Calculated properties

Experimentally, Na2SO4 (Fddd) has a volume of 12.67 Å³/atom (diffraction).
Q: What does r2SCAN0 give for sodium sulphate-V?
A: The cell volume per atom is 12.3 Å^3/atom.

Task: estimate the rVV10 result for spinel zinc gallate.
Answer: cell volume per atom 10.9 Å^3/atom

Task: estimate the OFR2 result for AgTi2 (space group I4/mmm).
Answer: cell volume per atom 16.8 Å^3/atom

In the lab, NdTe2 (P4/nmm) shows a volume of 29.30 Å³/atom (diffraction).
Task: estimate the DFT-PBE result for NdTe2 (neodymium ditelluride) (space group P4/nmm).
Answer: cell volume per atom 31.1 Å^3/atom

As measured, LuPO4 (I41/amd) has a volume of 11.44 Å³/atom (298 K, diffraction).
Q: What does r2SCAN+D3 give for xenotime-type lutetium orthophosphate?
A: The cell volume per atom is 11.4 Å^3/atom.

Task: estimate the revPBE+D3 result for GdK3F6 (space group P21/c).
Answer: cell volume per atom 19.9 Å^3/atom

When Mg4Nb2O9 (P-3c1) is measured, the volume is 10.79 Å³/atom (diffraction).
Q: What does DFT-PBEsol give for Mg4Nb2O9 (space group P-3c1)?
A: The cell volume per atom is 10.8 Å^3/atom.

When Mo3Ga (Pm-3n) is measured, the volume is 15.05 Å³/atom (2 K, diffraction).
Q: What does vdW-DF3-opt2 give for A15 Mo3Ga (space group Pm-3n)?
A: The cell volume per atom is 15.1 Å^3/atom.